DFT results

CsTc3Te3 (P63/m) | r²SCAN+rVV10 | volume 28 Å³ per atom
Hg3Au2S4 (Pban) | r²SCAN+rVV10 | volume 25 Å³ per atom
Mn4Ni7Cu2Ge3 (R3m) | DFT-r2SCAN | volume 12 Å³ per atom
KInS2 (R-3m) | DFT-r2SCAN | volume 24 Å³ per atom; vs measured: KInS2 (C2/c): volume 27.91 Å³/atom (diffraction)
PrAg5Zn (I-4m2) | DFT-r2SCAN | volume 19 Å³ per atom
PdCuZn2 (Fm-3m) | DFT-r2SCAN | volume 13 Å³ per atom
CsSb (P212121) | r²SCAN+rVV10 | volume 46 Å³ per atom; vs measured: volume 46.16 Å³/atom (diffraction)
MgH(BH4) (I212121) | DFT-r2SCAN | volume 11 Å³ per atom
LiNdS2 (P4/mmm) | DFT-r2SCAN | volume 23 Å³ per atom
Cs2HgGeTe4 (I-42m) | HSEsol | volume 37 Å³ per atom
HoTa3WC5 (P63mc) | DFT-PBE | volume 12 Å³ per atom
CsVOF3 (P4bm) | r²SCAN+rVV10 | volume 16 Å³ per atom; vs measured: CsVOF3 (Pbam): volume 17.16 Å³/atom (150 K, diffraction)
BaReO3Cl3 (P21) | r²SCAN+rVV10 | volume 22 Å³ per atom
Hg2AsBr (Pmma) | HSE06+D3 | volume 30 Å³ per atom
MnVO(PO4) (C2/c) | r²SCAN+rVV10 | volume 11 Å³ per atom
Na2Sr(SO4)2 (R-3m) | DFT-r2SCAN | volume 12 Å³ per atom
FeBr3 (Pnnm) | r²SCAN+U+rVV10 | volume 26 Å³ per atom
double perovskite Sr2LuRuO6 | DFT-r2SCAN | volume 13 Å³ per atom; vs measured: volume 13.36 Å³/atom (diffraction)
RuAs2 (Fm-3m) | DFT-r2SCAN | volume 17 Å³ per atom; vs measured: RuAs2 (Pnnm): volume 16.61 Å³/atom (diffraction)
Ba2CeO4 (Imma) | DFT-r2SCAN | volume 21 Å³ per atom
RbHgAuI6 (I-4m2) | HSEsol | volume 48 Å³ per atom
Ge4AsPS4 (C2/m) | r²SCAN+rVV10 | volume 22 Å³ per atom
vacancy-ordered double perovskite K2TiCl6 | r²SCAN+rVV10 | volume 25 Å³ per atom; vs measured: volume 26.08 Å³/atom (diffraction)
LiSr2NI2 (P-3m1) | DFT-r2SCAN | volume 27 Å³ per atom
Ta4N5 (I4/m) | DFT-r2SCAN | volume 11 Å³ per atom
Cs2LiAsO4 (I-4) | DFT-r2SCAN | volume 18 Å³ per atom; vs measured: Cs2LiAsO4 (Cmc21): volume 18.69 Å³/atom (diffraction)
D024 ZrPd3 (P63/mmc) | DFT-PBE | volume 16 Å³ per atom; vs measured: volume 15.74 Å³/atom (diffraction)
Tl3TaS4 (I-43m) | DFT-HSE06 | volume 30 Å³ per atom; vs measured: volume 28.20 Å³/atom (diffraction)
rutile ZnF2 (P42/mnm) | DFT-r2SCAN | volume 12 Å³ per atom; vs measured: volume 11.56 Å³/atom (diffraction)
double perovskite Sr2NiWO6 (I4/m) | DFT-r2SCAN | volume 12 Å³ per atom; vs measured: volume 12.22 Å³/atom (diffraction)
VCl2·2H2O (C2/m) | HSE06+D3 | volume 12 Å³ per atom
BaAuIn2 (Cmcm) | DFT-PBE | volume 29 Å³ per atom